First-principles data

Within r2SCAN+D3(BJ), a (001)-oriented surface of bct indium metal (15.7 Å thick layer) is found to have a computed band gap E<sub>g</sub> of 0.00 eV. As measured, bulk In (I4/mmm) has a band gap of 0 eV (a metal, no gap). The (0001) surface of dhcp Al (space group P63/mmc) (16.4 Å film) was studied in DFT-PBEsol, where its DOS within ~0.2 eV of E<sub>F</sub> equals 0.472 states/eV per atom. A (100) film of InGaO3 (about 13 Å thick (on the ordered crystal's own axes), with Sc for the outermost In) was studied in DFT-r2SCAN, where its VBM depth below vacuum equals 6.73 eV. Within r2SCAN+rVV10, a neutral Mo vacancy in 3R-MoTe2 (space group R3m) (36-atom cell, Mo-rich) is found to have a defect formation energy of 3.76 eV. Within r2SCAN+rVV10, a neutral Cr vacancy in a sheet of GeCr2SiSe6 (30-atom cell) (remark: doubtful: the moment doesn't fit the electron count, so bands are partly filled on this k-mesh) is found to have a total spin moment m<sub>s</sub> of the cell of 12.96 μ_B and a largest local magnetic moment (spin contribution) of 2.947 μ_B. Within DFT-r2SCAN, the (11-20) surface of In2PAs (space group R3m) (10.7 Å film) is found to have an EA of 4.14 eV. barium iron tantalate (space group P4/mmm) was studied in DFT-r2SCAN (remark: not the ground state), where its DOS within ~0.4 eV of E<sub>F</sub> equals 0.136 states/eV per atom, its spin polarization around the Fermi energy equals -65.69 % and its largest local magnetic moment (spin contribution) equals 4.004 μ_B. Within HSEsol, Pb2SSe (space group Pmn21) is found to have a computed band gap E<sub>g</sub> of 0.56 eV. In experiments on PbS0.5Se0.5 (alloy, Fm-3m), the band gap is 0.33 eV (300 K).